Simulation summary

Within HSE06@PBE, Ge4SSe2Te (Pm) is found to have a calculated min. direct gap of 1.096 eV.
magnesium oxide (P4_2/mnm) was studied in DFT-LDA, where its calculated min. direct gap equals 3.385 eV. Experimentally, MgO (rock-salt, Fm-3m) has a band gap of 7.8 eV (approximate).
Nb2Mo2O11 (R-3m) was studied in HSEsol, where its calculated min. direct gap equals 3.446 eV.
A two-dimensional crystal of HgSbSeS2 (ε_biax = +3.2% in plane) was studied in DFT-LDA, where its calculated min. direct gap equals 1.111 eV.
rock-salt barium sulfide (Fm-3m) (under 1 GPa) was studied in PBE+SOC, where its calculated min. direct gap equals 2.213 eV. Measurements on BaS (NaCl structure, Fm-3m) at ambient pressure find a smallest direct gap of 3.94 eV (2 K, at X).
ZrHfGe2O8 (I-4) (under 5 GPa) was studied in PBE0@PBE, where its calculated min. direct gap equals 6.823 eV.
Within HSE06@PBE, monoclinic ZrO2 (P21/c) is found to have a calculated min. direct gap of 5.661 eV. In experiments on it, the smallest direct gap is 5.3 eV (monoclinic, electron energy loss spectroscopy).
ordered Ga0.5Al1.5O3 (R3) was studied in HSE06@PBE, where its calculated min. direct gap equals 7.101 eV. In the lab, Ga0.5Al1.5O3 (alloy, R-3c) shows a band gap of 7.88 eV (film, XPS energy-loss onset).
AlAgKF5 (Pmmm) was studied in r2SCANh, where its calculated min. direct gap equals 4.892 eV.
Within HSE06 hybrid DFT, InCu2GaO4 (P-3m1) is found to have a calculated min. direct gap of 2.800 eV.
Within DFT (PBEsol), LiScO2 (P41212) is found to have a calculated min. direct gap of 4.262 eV.
ordered Hf0.5Zr0.5O2 (P-4m2) (+1% uniaxial strain parallel to [001]) was studied in GW (G0W0 from LDA), where its calculated min. direct gap equals 6.152 eV.
Ga2PBr (R3m) was studied in GW (G0W0 from PBEsol), where its calculated min. direct gap equals 1.901 eV.
Within r2SCAN meta-GGA, ZnCdMg2O4 (P4/mmm) (under 12 GPa) is found to have a calculated min. direct gap of 3.567 eV.
Within mBJ, cesium thallium trichloride (Fm-3m) (-2% uniaxial strain parallel to [111]) is found to have a calculated min. direct gap of 1.929 eV.
Within PW91, TiSnO4 (Cmmm) is found to have a calculated min. direct gap of 1.633 eV.
Within DFT (PBE), ordered In0.25Ga0.75N (Pm) is found to have a calculated min. direct gap of 0.825 eV. In experiments on In0.25Ga0.75N (alloy, wurtzite, P63mc), the band gap is 2.71 eV (film, spectroscopic ellipsometry).
Ta2LiAgO6 (Cmmm) was studied in SCAN, where its calculated min. direct gap equals 1.908 eV.
Within HSE06@PBE, CdPbTe2 (R3m) is found to have a calculated min. direct gap of 1.045 eV.
GeTiO4 (Cmmm) was studied in HSEsol, where its calculated min. direct gap equals 2.794 eV.
GaIn2P3 (P3m1) was studied in rSCAN, where its calculated min. direct gap equals 0.939 eV.
Within HSE06@PBE, GeSi2O6 (C222) (-0.8% uniaxial strain parallel to [001]) is found to have a calculated min. direct gap of 6.424 eV.
Within GW (G0W0 from PBE), HfSSe (R3m) is found to have a calculated min. direct gap of 1.727 eV.
Within DFT-LDA, barium hafnium sulfide (P3m1) is found to have a calculated min. direct gap of 1.603 eV.
Within DFT (PBEsol), Cu2ScAlO4 (P-6m2) (+3% biaxial strain in the (11-20) plane, other dimensions held) is found to have a calculated min. direct gap of 1.982 eV.
Within DFT (PBE), wurtzite cadmium sulfide (P6_3mc) is found to have a calculated min. direct gap of 1.071 eV. As measured, it has a band gap of 2.42 eV.
Within DFT-LDA, GaInO3 (R32) is found to have a calculated min. direct gap of 1.764 eV. Experiment gives GaInO3 (β-Ga2O3 type, C2/m) a band gap of 3.3 eV (approximate).
Within HSE06 hybrid DFT, Ge9Si (I-4m2) (+2.4% biaxial strain in the (001) plane) is found to have a calculated min. direct gap of 0.527 eV.
Within PBEsol0, AlIn2N3 (I-4m2) (keeping the Ga2AlN3 lattice) is found to have a calculated min. direct gap of 2.951 eV.
Within HSE06@PBE, a two-dimensional crystal of PbSnSSe (ε_biax = -1.5% in plane) is found to have a calculated min. direct gap of 1.800 eV.
wurtzite SiGe (P63mc) (-1.2% biaxial strain in the (11-20) plane) was studied in GFN1-xTB (tight binding), where its calculated min. direct gap equals 0.882 eV.
B7N2P3As2 (Imm2) was studied in DFT (PBEsol) (remark: doubtful: the gap is so narrow that the bands may be crossed or inverted), where its calculated min. direct gap equals 0.025 eV.